According to HSE06+D3, trigonal MgAl2SnO6 (magnesium aluminum tin oxide) (No. 164) (P = 1.5 GPa) has a computed Eg of 1.66 eV. According to GW (G0W0 from r2SCAN), a 2D form of Hf3TiS8 (hafnium titanium sulfide) (constrained to the Hf3TiSe8 lattice) has a computed Eg of 2.71 eV. According to SevenNet-0 (machine-learned potential), rhombohedral Fe-Co compound Fe2Co5 (No. 166) has a frequency of the lowest Γ-point optical mode (negative values denote imaginary frequencies) of 67.31 cm^-1. According to HSE06, cubic Sc3AlO (scandium aluminum oxide) (No. 221) (remark: doubtful: it includes the strain energy of another functional's geometry) has a ΔEf of -1.50 eV per atom. According to HSE06, MgGaSiN3 (Cc) (+2% biaxial strain in the (001) plane, other dimensions held) has an electron effective mass of 0.30 m₀. At the HSE06 level, triclinic Ag3CuHg2S8Si2 (No. 1) (P = 0.5 GPa) shows a computed Eg of 1.70 eV. At the PET-OMat-S (machine-learned potential) level, tetragonal V-Cr-Mo compound V2CrMo (No. 123) shows an elastic stiffness constant C44 of 25.76 GPa, a polycrystalline Poisson's ratio ν (Hill average) of 0.399, a polycrystalline longitudinal sound velocity of 6.010 km/s, a shear sound speed (polycrystalline) of 2.462 km/s and an elastic Debye temperature θD of 348.6 K. According to PET-OMAD-S (machine-learned potential), cubic Ag2CaGe (silver calcium germanide) (No. 225) (remark: without LO-TO splitting) has a highest Γ-point phonon frequency of 209 cm^-1. At the LDA level, orthorhombic CH4N2O (No. 62) shows a volume per atom of 7.4 Å³/atom. At the MACE-MPA-0 (machine-learned potential) level, Rh2Co (C2/m) (+1.5% uniaxial strain along [010], other dimensions held) shows a total energy per atom referenced to zero strain of 3.902 meV per atom and a uniaxial tensile stress (negative in compression) of 6.106 GPa. According to N12, cubic Rh-Cd compound Rh7Cd (No. 225) has an incompressibility of 236 GPa. At the r2SCAN level, orthorhombic GaSSe (No. 53) shows a ΔEf of -0.57 eV per atom. According to LDA, CaNiCoC2 (I-4m2) has a ΔEf of -0.03 eV per atom. At the GFN1-xTB (tight binding) level, trigonal NbW2MoS8 (niobium tungsten molybdenum sulfide) (No. 156) (under uniaxial strain of -1.2% in the [1-100] direction) (remark: doubtful: it relaxed to a cell whose proportions differ from the given one's by over 8%) shows a volume per atom of 16.9 Å³/atom. According to optB88-vdW, orthorhombic GeO3Sn (No. 63) (remark: doubtful: it relaxed to a cell whose proportions differ from the given one's by over 8%) has a ΔEf of -1.45 eV per atom. At the PBEsol level, rhombohedral MnPtTe (manganese platinum telluride) (No. 160) (under uniaxial strain of -1.5% in the [1-100] direction, other dimensions fixed) shows a net magnetization of 0.00 μB per atom. According to LAK, tetragonal FNa3O4Se (No. 140) (remark: doubtful: it includes the strain energy of another functional's geometry) has a ΔEf of -1.82 eV per atom. At the PBEsol level, monoclinic CFSr (No. 12) shows an elastic Debye temperature θD of 256.6 K. At the v2-sregTM level, orthorhombic MnB4 (manganese tetraboride) (No. 58) (under uniaxial strain of +1.5% in the [001] direction) shows a net magnetization of 0.12 μB per atom. At the PBEsol level, Ca2BiTaO6 (C2/m) shows a mean distance between the calcium site and the 5 closest atoms of 2.369 angstrom. At the r2SCAN+rVV10 level, monoclinic Ba-Pt-Ag compound Ba4PtAg (No. 12) shows a volume per atom of 47.6 Å³/atom. According to PBEsol, rhombohedral CsLuS2 (cesium lutetium sulfide) (No. 166) has a cell length a of 3.951 angstrom, a unit cell dimension c of 23.72 angstrom, a crystal density of 5.779 g/cm³ and a mean distance to the closest neighbouring atom of 2.870 angstrom. When it is measured, a = 3.98, c = 23.91 Å. At the r2SCAN0 level, monoclinic BaP2O6 (barium metaphosphate) (No. 15) (constrained to the BaAs2O6 lattice) shows a computed Eg of 7.44 eV. According to PBEsol, tetragonal Ti-Ru compound Ti7Ru (No. 139) has a volume per atom of 15.8 Å³/atom.